compound & space group & system & method & remark & result & expt. \\
\hline
Al3B5N8 & Amm2 & - & r2SCAN+D3(BJ) & doubtful & hole effective mass (harmonic mean over directions) 1.103 mₑ & - \\
L12 NiPd$_{3}$ & - & - & LDA & - & Debye temperature derived from elastic moduli 348.2 K & - \\
CsRbSnFI$_{5}$ & Imm2, orthorhombic & - & RPBE & doubtful: it includes the strain energy of another functional's geometry & formation energy from the elements -1.19 eV per atom & - \\
Ge$_{2}$SbAlTe$_{5}$ & P3m1, trigonal & -1% biaxial strain in the (0001) plane & rev-vdW-DF2 & - & ε$_{⊥}$ (normal to the (0001) plane) 0.981 % & - \\
α-quartz SiO2 & P3221 & - & PBEsol & - & wavenumber of the lowest-lying optical phonon at the Brillouin zone centre (negative if imaginary) 121.5 cm^-1; average electronic part of the relative permittivity 2.481; n$_{∞}$ (orientational average) 1.575; refractive index difference n$_{e}$ − n$_{o}$ 0.010 & electronic permittivity = 2.4 (α-quartz), refractive index = 1.544 (quartz, optical frequencies), size of the birefringence = 0.0088 (quartz, single crystal, at 1000 nm) \\
NbRuB (niobium ruthenium boride) & P$\bar{6}$2m, hexagonal & -1.5% uniaxial strain along [11-20] & PW91 & - & computed band gap 0.00 eV & unstrained NbRuB (Pmma): band gap = 0 eV (a metal, no gap) \\
ZrTiO4 & P-4m2 & - & r²SCAN & - & computed lowest direct band-gap energy E$_{dir}$ 2.846 eV & ZrTiO4 (alloy, Pbcn): band gap = 3.65 eV (diffuse reflectance at room temperature) \\
BiRuLa$_{2}$O$_{6}$ (bismuth ruthenium lanthanum oxide) & R3, rhombohedral & - & PBE & doubtful: the cell's symmetry or starting geometry may have kept it from a lower structure & unit-cell parameter a 5.962 Å; c 14.84 Å; crystal density 7.457 g/cc; average nearest-neighbor distance 2.174 Å & - \\
Mn2SeTe & P3m1 & - & PBE & not the ground state; doubtful & DOS within ~0.2 eV of E$_{F}$ 0.246 states/eV per atom; spin polarization around the Fermi energy -37.53 % & - \\
BiMnO3 & P4mm & - & LDA & - & DOS within ~0.2 eV of E$_{F}$ 0.155 states/eV per atom; spin polarization around the Fermi energy 81.99 %; largest atomic spin magnetic moment 3.817 Bohr magnetons & BiMnO3 (monoclinic perovskite, C2): ordered moment = 3.2 μB (for Mn, 20 K, neutron powder diffraction) \\
ZrTiP2Cl2 & - & 2D form, +1% biaxial strain in its plane & LDA & doubtful & WF 5.82 eV & - \\
InAlPAs & R3m, rhombohedral & - & PBEsol & - & formation energy from the elements -0.31 eV per atom & - \\